crystal  space group  functional  remark  formation energy [eV per atom]  measured
SnSi<sub>5</sub>  P3m1, no. 156  PET-OMAD-S (machine-learned potential)  -  0.10  -
BaSnO<sub>3</sub>  Pnma, no. 62  r2SCAN meta-GGA  -  -2.29  -
GaHCl  I4/mmm, no. 139  WC  -  -0.44  -
In2Al2PAs3  P-4m2  BEEF-vdW  -  -0.34  -
half-Heusler TaRhSn  -  PET-OMat-S (machine-learned potential)  -  -0.44  -
PtIrNi2Si2  P3m1  AM05  doubtful: it relaxed to a cell whose proportions differ from the given one's by over 8%  -0.55  -
Zr<sub>2</sub>WN<sub>3</sub>  P-3m1, no. 164  rev-vdW-DF2  doubtful: it includes the strain energy of another functional's geometry  -1.33  -
Ti<sub>2</sub>N  P-3m1, no. 164  TM  -  -1.36  Ti2N (P42/mnm): formation enthalpy = -397.4 kJ/mol (handbook value quoted as experimental)
TiPdAu  I4mm, no. 107  rev-vdW-DF2  doubtful: it includes the strain energy of another functional's geometry  -0.61  -
Mo<sub>2</sub>WRu<sub>3</sub>Ni<sub>6</sub>  C2/m, no. 12  r2SCAN meta-GGA  -  0.00  -
CsK<sub>2</sub>Cl<sub>3</sub>  P-3m1, no. 164  DFT (PBEsol)  -  -2.00  -
Hf<sub>3</sub>Se<sub>3</sub>S<sub>2</sub>Te  P1, no. 1  DFT-LDA  doubtful: it includes the strain energy of another functional's geometry  -1.35  -
Li<sub>2</sub>CuBiS<sub>4</sub>  I-42m, no. 121  HSE06 hybrid DFT  -  -0.61  -
TiMoRuPt  Ama2, no. 40  HSE06 hybrid DFT  -  -0.38  -
YScCS  P-3m1, no. 164  r2SCAN meta-GGA  -  -1.55  -
CaTlO<sub>6</sub>I  P312, no. 149  PBEsol+D3  -  -1.14  -
Ba<sub>2</sub>SiO<sub>4</sub>  Fddd, no. 70  MACE-MPA-0 (machine-learned potential)  -  -3.04  Ba2SiO4 (Pnma): formation enthalpy = -2287.8 kJ/mol (298 K)
Sn<sub>3</sub>GeC<sub>2</sub>Pb<sub>2</sub>  R3m, no. 160  SCAN+rVV10  doubtful: it includes the strain energy of another functional's geometry  0.73  -
NbSi<sub>3</sub>C<sub>4</sub>  P3m1, no. 156  MACE-MPA-0 (machine-learned potential)  -  -0.11  -
MgSiO<sub>3</sub> post-perovskite  Cmcm, no. 63  r2SCAN meta-GGA  -  -2.87  MgSiO3 (I): formation enthalpy = -1548.9 kJ/mol (298.15 K, HF solution calorimetry)
Zr<sub>2</sub>InN  R3m, no. 160  AM05  -  -1.27  -
MnZn<sub>3</sub>Te<sub>4</sub>  P-42m, no. 111  DFT (PBEsol)  -  -0.28  -
TaW<sub>2</sub>S<sub>4</sub>  C2/m, no. 12  WC  doubtful: it includes the strain energy of another functional's geometry  -0.76  -
Zr<sub>4</sub>RuPd  P4/mmm, no. 123  rev-vdW-DF2  doubtful: it includes the strain energy of another functional's geometry  -0.46  -
MgHgZnSe<sub>3</sub>  P3m1, no. 156  PBEsol+D3(BJ)  -  -0.62  -
InB<sub>3</sub>Sb<sub>4</sub>  Cm, no. 8  HSE06 hybrid DFT  -  0.41  -
ordered Sn<sub>0.5</sub>Si<sub>0.125</sub>Ge<sub>0.375</sub>  P3m1, no. 156  DFT-LDA  doubtful: it includes the strain energy of another functional's geometry  0.06  -
Ca<sub>6</sub>AgAuIn<sub>4</sub>  I4/mmm, no. 139  HSE06 hybrid DFT  -  -0.49  -
MgSbTe<sub>2</sub>Br  C2/m, no. 12  PET-OMat-S (machine-learned potential)  -  -0.66  -
TlAlS2  I4/mcm  PET-OMat-S (machine-learned potential)  -  -0.84  -
VNbSiGe  Pmm2  AM05  -  -0.34  -
AuRhTe<sub>2</sub>  R-3m, no. 166  optB88-vdW  -  -0.17  -